We ran r2SCAN on intermetallic Ir₃CuZn₄ [#139] and found that its lattice parameter a is 4.228 angstrom, its cell parameter along the c axis is 11.91 angstrom, its mass per unit volume is 14.06 g/cm^3, its mean NN distance is 2.579 angstrom and its shortest interatomic distance d_min is 2.579 angstrom. We ran PBEsol on S substituting for O (3-fold site) in Ca4Al6O13 [I-43m] (3.85% S) and found that its lattice parameter a is 8.838 angstrom, its average distance from the dopant site to its 2 nearest neighbors is 2.232 angstrom and its per-atom volume change ΔV/V0 is 1.782 %. We ran r2SCAN on a Se_Te center in K₂Pd₃Te₄ (potassium palladium telluride) [#69] (on 1 of 16 sublattice sites) and found that its lattice parameter a is 6.592 angstrom, its cell length b is 11.91 angstrom, its cell parameter along the c axis is 13.90 angstrom, its average distance from the dopant site to its 3 nearest neighbors is 2.491 angstrom and its per-atom volume change ΔV/V0 is -0.897 %. We ran r2SCAN+rVV10 on W₂SeTe₃ [#164] and found that its lattice parameter a is 3.476 angstrom and its cell parameter along the c axis is 27.95 angstrom. We ran r2SCAN on a Hg_Ga center (site 2 of 2) in In₃Ga₂As₄Sb [#160] (on 1 of 8 sublattice sites) and found that its lattice parameter a is 4.256 angstrom, its cell parameter along the c axis is 52.88 angstrom, its average distance from the dopant site to its 4 nearest neighbors is 2.644 angstrom and its per-atom volume change ΔV/V0 is 0.626 %. When W6Mo [Fmmm] is calculated with r2SCAN, the lattice parameter a is 3.164 angstrom, the cell length b is 4.481 angstrom and the cell parameter along the c axis is 31.35 angstrom. We ran r2SCAN on intermetallic Nb₃Mo [#69] and found that its lattice parameter a is 6.519 angstrom, its cell length b is 6.526 angstrom, its cell parameter along the c axis is 12.99 angstrom, its mass per unit volume is 9.007 g/cm^3, its mean NN distance is 2.810 angstrom and its average nearest-neighbor distance around Mo (CN = 8) is 2.820 angstrom. We ran r2SCAN on Heusler NbRu₂Al and found that its lattice parameter a is 6.154 angstrom. Measurements on it find a = 6.135 Å (diffraction).